Computed values

Fe2PtNi2 (Cm), +3% biaxial strain in the (001) plane, other dimensions held by PBEsol -> calculated band gap 0.0 eV
SiGe (R-3m, rhombohedral) by GFN1-xTB (tight binding) (remark: doubtful: the gap is so narrow that the bands may be crossed or inverted) -> calculated band gap 0.1 eV; vs measured: Si0.5Ge0.5 (alloy, amorphous): optical gap 1.45 eV (film, hydrogenated a-Si,Ge:H, about 50 at.% Ge, glow discharge, Tauc plot)
La3YO6 (Cm), +2% biaxial strain in the (001) plane by rSCAN -> calculated band gap 4.3 eV
PtNbSe2Te2 (P2/m, monoclinic), at a pressure of 2 GPa by r2SCAN+rVV10 -> calculated band gap 0.0 eV
PtRbCsI6 (F-43m, cubic) by HSE06@PBE -> calculated band gap 1.2 eV
GaInAl2O6 (R3, rhombohedral), -0.8% axial strain in the [11-20] direction by HSE06@PBE -> calculated band gap 4.8 eV
Ta3N5 (Imm2, orthorhombic), (001) biaxial strain, ε = -3% by GLLB-SC -> calculated band gap 2.3 eV
Al2SeS (R3m, rhombohedral) by HSE06@PBE -> calculated band gap 2.0 eV
θ-Al2O3 (C2/m) by HSE06@PBE -> calculated band gap 6.3 eV; vs measured: band gap 7.4 eV (θ)
Zr2SrBaO6 (I-42m, tetragonal) by HSE06@PBE -> calculated band gap 5.4 eV
Zn6HgCdS8 (P3m1, trigonal) by TPSS -> calculated band gap 1.0 eV
KBBF (Be2KBO3F2), (0001) biaxial strain, ε = -0.75% by PBE0@PBE -> calculated band gap 8.5 eV; vs measured: unstrained Be2KBO3F2 (R32): optical gap 8.43 eV (UV absorption edge)
VSeTe, free-standing 2D crystal by HSE03 -> calculated band gap 0.0 eV
MoWSe6 (Pmma, orthorhombic) by PBEsol (remark: doubtful: it relaxed to a cell whose proportions differ from the given one's by over 8%) -> calculated band gap 0.0 eV
GeBi2Sb2Te7 (P3m1, trigonal), (0001) biaxial strain, ε = -3% by HSE06@PBE -> calculated band gap 0.3 eV
SbTaCl8 (Cmmm, orthorhombic), at a pressure of 0.5 GPa by HSE06@PBE -> calculated band gap 2.0 eV